Computed values

Calculations on SrMgO2 (#123) with AM05 yield a reciprocal of the direction-averaged inverse hole effective mass of 1.043 m_e.

With r²SCAN, we obtain for Mg3BN3 (#123) (uniaxially strained by +1.2% along [001]) a lowest zone-center optical phonon frequency (negative if imaginary) of 154.1 cm-1, a mean phonon thermal conductivity κ_ph at a temperature of 300 K of 16.40 W m⁻¹ K⁻¹, a κ_lat ⊥ c at 300 K of 18.45 W m⁻¹ K⁻¹ and an isotopically pure lattice thermal conductivity κ_pure at 300 K, averaged over x, y and z of 16.90 W m⁻¹ K⁻¹.

With r²SCAN, we obtain for Sr2MnZnO2Se2 (#8) a mean distance between the selenium site and the 3 closest atoms of 2.528 angstrom.

Calculations on MoRu2Ni (P-6m2) (at 6 GPa) with SevenNet-l3i5 (machine-learned potential) yield an average volume per atom of 13.4 Å³ per atom.

Calculations on AgIn2AsSe2 (#119) with r²SCAN yield a lowest zone-center optical phonon frequency (negative if imaginary) of 30.58 cm-1, a mean phonon thermal conductivity κ_ph at a temperature of 300 K of 1.692 W m⁻¹ K⁻¹, a κ_lat ⊥ c at 300 K of 2.039 W m⁻¹ K⁻¹ and an isotopically pure lattice thermal conductivity κ_pure at 300 K, averaged over x, y and z of 1.698 W m⁻¹ K⁻¹.

Calculations on Ca3Pd2 (Immm) with GGA-PBEsol yield an average volume per atom of 24.6 Å³ per atom.

Calculations on Ta7Mo (#65) (biaxially strained by -1.6% in the (010) plane) with r²SCAN yield a density of states within about 0.2 eV of the Fermi energy of 1.136 states/eV per atom, a strain energy of 8.221 meV per atom and an average in-plane normal stress (+ tensile, − compressive) of -4.694 GPa.

With HSE06, we obtain for Au4Zn2Al (I4/mmm) a density of states within about 0.2 eV of the Fermi energy of 0.261 states/eV per atom.

Calculations on rock-salt HfN (Fm-3m) with PET-OMAD-S (machine-learned potential) (remark: without LO-TO splitting) yield a highest optical phonon frequency at Γ of 520 cm-1.

Calculations on ordered In0.4Al0.6N (#166) (uniaxially strained by +2% along [11-20]) with r²SCAN yield a strain energy of 4.296 meV per atom and a uniaxial stress (tension positive) of 6.976 GPa.

With r²SCAN, we obtain for Cd2SePo (#122) an average volume per atom of 33.3 Å³ per atom.

Calculations on Sr2Mg4Pt2SnPb (#38) with HSE03 yield a calculated band gap E_g of 0.00 eV.

With r²SCAN0, we obtain for GaS (R-3m) a calculated E_g^dir of 3.614 eV. Experiment gives GaS (3-layer polytype, R-3m) a band gap of 2.55 eV (film, room-temperature photoluminescence).

Calculations on ordered In0.5Ga0.5S (#31) with GGA-PBEsol (remark: doubtful) yield a calculated band gap E_g of 1.31 eV.

With optB86b-vdW, we obtain for Na2MgHgF6 (R3) a calculated band gap E_g of 3.03 eV.

Calculations on CuGa3As2Te2 (#115) (biaxially strained by +1% in the (110) plane) with PET-OMat-S+D3(BJ) (machine-learned potential) yield an average volume per atom of 25.1 Å³ per atom.